{"compound": "hexagonal cesium magnesium chloride", "system": "+0.75% [0001] uniaxial strain", "method": "PBE", "lowest optical phonon at the zone centre (negative if imaginary) [cm⁻¹]": 28.05, "mean electronic relative permittivity": 2.616, "long-wavelength refractive index (mean over directions)": 1.618, "birefringence (extraordinary less ordinary index)": 0.017}
{"compound": "ScInAl2N4", "space_group": "#10", "method": "PBE", "remark": "doubtful", "hole mass (harmonic mean over directions) [m_e]": 0.556}
{"compound": "Pd6Ge2Si", "space_group": "#174", "system": "+1.5% (0001) biaxial strain", "method": "PBEsol", "density of states within about 0.2 eV of the Fermi level [states/eV per atom]": 0.211}
{"compound": "hexagonal-diamond germanium", "space_group": "#194", "experiment": "Ge (Fd-3m): volume = 22.63 Å³/atom (diffraction)", "method": "PBE", "volume [Å³ per atom]": 24.1}
{"compound": "LaPd5", "space_group": "#191", "system": "+1.5% (0001) biaxial strain", "experiment": "unstrained LaPd5 (P6/mmm): volume = 17.97 Å³/atom (diffraction)", "method": "PBE", "volume [Å³ per atom]": 19.1}
{"compound": "SrCaNbZrO6", "space_group": "#216", "method": "r2SCAN", "density of states within about 0.2 eV of the Fermi level [states/eV per atom]": 0.213}
{"compound": "ZrTa2C2Si", "space_group": "P-3m1", "method": "r2SCAN", "density of states within about 0.2 eV of the Fermi level [states/eV per atom]": 0.562}
{"compound": "ordered W0.5Mo0.5Te2", "space_group": "#187", "system": "+1.5% (0001) biaxial strain", "method": "GW (G0W0@LDA)", "calculated band gap [eV]": 0.95}
{"compound": "wurtzite indium arsenide", "system": "-0.5% (11-20) biaxial strain", "method": "PBEsol", "energy relative to the unstrained cell [meV/atom]": 0.462, "mean in-plane stress, positive in tension [GPa]": -0.492}
{"compound": "zinc-blende cadmium selenide", "space_group": "#216", "experiment": "band gap = 1.7 eV (sphalerite, 300 K, direct)", "method": "PBE", "calculated band gap [eV]": 0.59}
{"compound": "Mo3FeN4", "space_group": "#10", "method": "PBE", "lattice constant a [Å]": 4.943, "lattice constant b [Å]": 2.844, "lattice constant c [Å]": 5.589, "density [g/cm³]": 8.448, "mean distance to the nearest neighbour [Å]": 2.131, "β of the conventional cell [°]": 90.99}
{"compound": "HfTi7N4", "space_group": "Imm2", "system": "+2.25% shear strain between [010] and [001]", "method": "PET-OMAD-S (machine-learned potential)", "energy relative to the unstrained cell [meV/atom]": -3.923, "shear stress [GPa]": 0.510}
{"compound": "CdZnAsBr", "space_group": "R3m", "method": "PBEsol+D3", "volume [Å³ per atom]": 26.0}
{"compound": "TiCr2Ge6", "space_group": "#21", "system": "-4.5% (001) biaxial strain", "method": "BLYP", "largest spin moment on one atom [μB]": 1.186, "energy relative to the unstrained cell [meV/atom]": 34.60, "mean in-plane stress, positive in tension [GPa]": -9.070}
{"compound": "ordered Ge1.5Sn1.5N4", "space_group": "#174", "system": "under 10 GPa pressure", "method": "PBE", "lattice constant a [Å]": 8.220, "lattice constant c [Å]": 3.200, "density [g/cm³]": 6.084, "mean distance to the nearest neighbour [Å]": 1.886}
{"compound": "BaSrZr2O6", "space_group": "#123", "method": "PBE0@PBE", "calculated smallest direct gap [eV]": 6.102}
{"compound": "K2PbSnI6", "space_group": "#123", "method": "PET-MAD-S 1.6 (machine-learned potential)", "remark": "without LO-TO splitting", "top optical phonon [cm⁻¹]": 127}
{"compound": "BaSrTi2O6 (BST50)", "space_group": "#38", "system": "in the BaSrZr2O6 lattice", "method": "PBEsol", "mean distance to the nearest neighbour [Å]": 2.052, "mean distance from the Ti site to its 6 nearest neighbours [Å]": 2.088}
{"compound": "B20 CoSi", "space_group": "P213", "method": "LDA", "volume [Å³ per atom]": 10.4}
{"compound": "Pb4SSe2Te", "space_group": "Cm", "system": "+0.75% biaxial strain in the (100) plane", "method": "PBEsol", "calculated smallest direct gap [eV]": 0.342}
{"compound": "NaInCl4", "space_group": "R-3m", "method": "PBE", "volume [Å³ per atom]": 25.0}
{"compound": "TiVO4", "space_group": "I-4m2", "system": "-3.6% uniaxial strain along [001]", "method": "PBE", "net moment [μB per atom]": 0.16}
{"compound": "zeta′-Ag2Ga", "method": "PET-OMat-S (machine-learned potential)", "volume [Å³ per atom]": 17.3}
{"compound": "K2PtC2", "space_group": "#164", "system": "uniaxially strained by +3% along [11-20], zero transverse strain", "method": "r2SCAN", "mean distance to the nearest neighbour [Å]": 2.111, "shortest distance from K to its first shell of neighbours [Å]": 3.027, "longest distance from K to its first shell of neighbours [Å]": 3.069}
{"compound": "Ba2ZrTiO6", "space_group": "#123", "system": "+1% (110) biaxial strain", "method": "PBEsol", "mean electron mass [electron masses]": 0.61}
{"compound": "InGaTe2", "system": "sheet", "method": "PET-OMat-S (machine-learned potential)", "remark": "without LO-TO splitting", "top optical phonon [cm⁻¹]": 231}
{"compound": "MnCo8Ni", "space_group": "#156", "method": "PET-OMat-S (machine-learned potential)", "elastic constant C44 [GPa]": 83.75}
{"compound": "ScGaAlN3", "space_group": "#44", "method": "revPBE", "hole mass (harmonic mean over directions) [m_e]": 0.465}
{"compound": "CsLuS2", "space_group": "P63/mmc", "system": "+3% biaxial strain in the (0001) plane", "method": "PBEsol", "volume [Å³ per atom]": 27.9}
{"compound": "Co2Cu", "space_group": "#139", "method": "RPBE", "net moment [μB per atom]": 1.08}
{"compound": "Cs2AlGaS4", "space_group": "#5", "system": "-2.4% (001) biaxial strain", "method": "rev-vdW-DF2", "volume [Å³ per atom]": 29.6}
{"compound": "V3InO6", "space_group": "#146", "system": "ferromagnetic (10-10) planes stacked antiferromagnetically", "method": "PBE+U", "net moment [μB per atom]": 0.00}